DFT results

Crystal	Symmetry	Case	Method	Computed band gap [eV]	measured
alpha-P3N5	C2/c	-	DFT-HSE06	5.1	P3N5 (amorphous): optical gap 5.1 eV (film, approximate value)
K2HgGeSe4	I-42m	-	DFT-HSE06	2.4	-
Tl2PbZrSe4	C2/c	-	DFT-HSE06	1.1	-
PbThF6	P-6	-	DD-r²SCANH with spin-orbit coupling	8.3	-
Sr3CuZnP3	R3	-	DFT-HSE06	0.7	-
MoSI	F-43m	-	HSE06 with spin-orbit coupling	1.7	-
BaTaO2N	Pmma	treated as non-magnetic	DFT-PBE	0.6	BaTaO2N (cubic perovskite, Pm-3m): band gap 1.8 eV (powder, diffuse reflectance)
Cs2HgSn	P1	-	DFT-HSE06	0.8	-
NaLa2TaO6	R3	-	DD-r²SCANH with spin-orbit coupling	6.8	-
beta-Mn2V2O7	C2/m	-	DFT-PBE	0.6	band gap 1.75 eV (beta, monoclinic thortveitite-like, powder, UV-vis diffuse reflectance)
LiBaCl3	R-3c	-	PBE0	7.1	-
Ti6InAlN2	P4/mmm	-	DFT-r2SCAN	0.0	-
alpha-NaOH	-	-	evGW0	7.3	-
GdCl3	P6_3/mmc	-	DFT-HSE06	4.2	-
CsTlF3	C2/m	-	r²SCAN+rVV10	2.7	-
Tl3InCl4	R3m	-	DFT-HSE06	1.9	-
KAuSe2	P4/mbm	-	DFT-HSE06	1.8	-
Ga2HfTe4	R-3m	-	DFT-HSE06	0.5	-
Ba2AuTaO6	I4/mmm	-	DFT-r2SCAN	1.1	-
PbGeF4	P4/nmm	-	DFT-HSE06	4.8	-
La3SbSe3	Cc	-	DFT-HSE06	1.3	-
PbAu2S2	C2/c	-	DFT-HSE06	1.6	-
Cs2SbBrCl4	Cm	-	DD-RSH-CAM with spin-orbit coupling	5.3	-
YRhIr	Imma	-	DFT-HSE06	0.0	-